DFT results

When MnFe₂Pd₄Pt₅ (Pmm2, orthorhombic) (lattice parameters set to MnFe₂Pd₄Ni₅ values) is calculated with TPSS, the density of states within about 0.4 eV of the Fermi energy is 0.833 states/eV per atom, the spin polarization near E_F is -22.99 % and the maximum atom-resolved spin moment is 3.547 μ_B.

When CoCuGaSb (Pmc2₁, orthorhombic) ((001)-plane biaxial strain: -1%) is calculated with SevenNet-l3i5 (machine-learned potential), the V/N is 16 A^3/atom.

We ran DFT-PBEsol on Bi3N5 (Imm2) and found that its calculated energy gap is 0.0 eV.

When 2H-SiGe is calculated with DFT-r2SCAN, the V/N is 21 A^3/atom.

We ran DFT-PBEsol on ZrSi2GeO8 (P-1) and found that its hole effective mass (harmonic mean over directions) is 1.607 m_0, its arithmetic mean of the Voigt and Reuss shear moduli is 138.4 GPa, its polycrystalline Young's modulus (Hill) is 350.1 GPa, its Hill-averaged Poisson ratio is 0.265 and its polycrystalline longitudinal elastic wave velocity v_l is 9.171 km s⁻¹.

We ran DFT-PBE on Ba₃La₂Bi₃ (P4̄m2, tetragonal) and found that its V/N is 42 A^3/atom.

We ran DFT-r2SCAN on zinc-blende HgSe (F4̄3m, cubic) ((001)-plane biaxial strain: +1.5%) and found that its density is 7.807 g/cm³, its mean nearest-neighbor separation is 2.684 angstrom, its minimum first-shell distance around Hg is 2.684 angstrom, its maximum first-shell Hg–neighbour separation r_max is 2.684 angstrom and its lattice strain perpendicular to the (001) planes is -2.347 %. In experiments on unstrained HgSe (tiemannite, F-43m), the density is 8.266 g/cm³.

When CsKS (F-43m) is calculated with PET-OMAD-S+D3(BJ) (machine-learned potential), the bulk elastic modulus is 18 GPa.

When Hg5Se4Te (Imm2) is calculated with PET-OMAD-S (machine-learned potential), the V/N is 30 A^3/atom.

We ran PET-MAD-S 1.6 (machine-learned potential) on NiAl (C2/m, monoclinic) ((010)-plane biaxial strain: +1%) and found that its V/N is 12 A^3/atom. When unstrained NiAl (Pm-3m) is measured, the volume is 11.96 Å³/atom (diffraction).

When YNbO₄ (Imm2, orthorhombic) is calculated with DFT-PBE, the CBM effective mass is 1.17 m_0.

We ran DFT-PBEsol on HfZr₂SiO₈ (C2/m, monoclinic) (-2% uniaxial strain parallel to [100]) and found that its calculated energy gap is 2.5 eV.

When hexagonal GeSb4Te7 (P-3m1) (-0.5% biaxial strain in the (0001) plane) is calculated with HSE06@PBE (remark: doubtful: the step to a band edge, which was taken from another method's bands, may not hold here), the calculated energy gap is 0.3 eV. As measured, GeSb4Te7 (amorphous) has an optical gap of 0.5 eV (film, optical transmission).

We ran PBEsol0 on AuReO₄ (I4₁/a, tetragonal) and found that its calculated energy gap is 3.7 eV.

We ran GFN1-xTB (tight binding) on Si₅C₄Sn (R3m, rhombohedral) (pressure: 1.5 GPa) and found that its density of states within about 0.2 eV of the Fermi energy is 0.137 states/eV per atom.

We ran optB88-vdW on SrGa₂ (P6/mmm, hexagonal) (-4.5% strain along the [11̄00] axis, no transverse cell relaxation) (remark: without LO-TO splitting) and found that its highest phonon wavenumber at q = 0 (without LO–TO splitting) is 248 1/cm.

When RhAl (P6₃/mmc, hexagonal) is calculated with WC (remark: doubtful), the avg. Fermi velocity v_F is 4.681 10⁵ m/s.

We ran DFT-PBEsol on Hf₃Si₃N₈ (P6̄, hexagonal) and found that its density is 6.490 g/cm³, its mean nearest-neighbor separation is 1.826 angstrom, its lattice parameter a is 8.297 angstrom, its lattice constant c is 3.140 angstrom and its average distance from the Hf site to its 4 nearest neighbors is 2.013 angstrom.

We ran GFN1-xTB (tight binding) on NbMoS₂Se₂ (P3m1, trigonal) and found that its density of states within about 0.2 eV of the Fermi energy is 0.783 states/eV per atom.

We ran DFT-PBE on Sn₇Si₅ (P3m1, trigonal) ((0001)-plane biaxial strain: -3%) and found that its density of states within about 0.4 eV of the Fermi energy is 0.173 states/eV per atom and its average in-plane normal stress (+ tensile, − compressive) is -3.067 GPa.

We ran DFT-PBEsol on Co₃NiSi₄ (R3, rhombohedral) ((112̄0)-plane biaxial strain: -2%) and found that its calculated energy gap is 0.0 eV.

We ran WC on HgTe₂I (Pmma, orthorhombic) and found that its density of states within about 0.2 eV of the Fermi energy is 0.455 states/eV per atom.

When RuWO₅ (Amm2, orthorhombic) is calculated with DFT-PBEsol, the density of states within about 0.2 eV of the Fermi energy is 0.243 states/eV per atom.

When IrRh₂Co₉ (P6̄2m, hexagonal) ((0001)-plane biaxial strain: +1.5%) is calculated with DFT-PBEsol (remark: doubtful: the average over energy may be far from the value at the Fermi level itself, and can even change the other way), the density of states within about 0.4 eV of the Fermi energy is 1.167 states/eV per atom.

When AuGaTe₂ (P3m1, trigonal) ((0001)-plane biaxial strain: -2%) is calculated with DFT (LDA), the lattice parameter a is 4.304 angstrom, the lattice constant c is 7.183 angstrom, the density is 7.520 g/cm³, the mean nearest-neighbor separation is 2.617 angstrom, the minimum first-shell distance around Te is 2.576 angstrom and the maximum first-shell Te–neighbour separation r_max is 2.712 angstrom.

When Ti₂WNiSi₄ (Pm, monoclinic) is calculated with DFT-PBEsol, the minimum first-shell distance around W is 2.568 angstrom and the maximum first-shell W–neighbour separation r_max is 3.208 angstrom.

We ran MACE-MPA-0 (machine-learned potential) on Ga₂B₂AsSb₃ (Pm, monoclinic) (remark: without LO-TO splitting) and found that its highest phonon wavenumber at q = 0 (without LO–TO splitting) is 443 1/cm.

We ran HSE06@PBE on Sn3Ge3N8 (P-6) (+1% biaxial strain in the (0001) plane) and found that its calculated E_g (direct) is 1.595 eV.

When Ga₂AlN₃ (P3m1, trigonal) ((101̄0)-plane biaxial strain: -1.2%) is calculated with DFT-PBE, the calculated E_g (direct) is 2.261 eV. Experiment gives Ga2AlN3 (alloy, P63mc) a band gap of 4.09 eV (film, photoluminescence peak).

When Sn₃N₄ (I4̄3d, cubic) is calculated with HSE06@PBE (remark: doubtful: a single step from semilocal orbitals may not be sound here), the calculated energy gap is 0.8 eV. Experimentally, Sn3N4 (γ, spinel, Fd-3m) has a band gap of 1.55 eV.

We ran LAK on a 2D slab of MoS₂ (+4% in-plane biaxial strain) (remark: doubtful: the differences between the cells may be largely numerical noise or rounding; without LO-TO splitting) and found that its highest phonon wavenumber at q = 0 (without LO–TO splitting) is 449 1/cm.

We ran PBE+U on Rb₂MnFeF₆ (P4/mmm, tetragonal) and found that its maximum atom-resolved spin moment is 4.660 μ_B.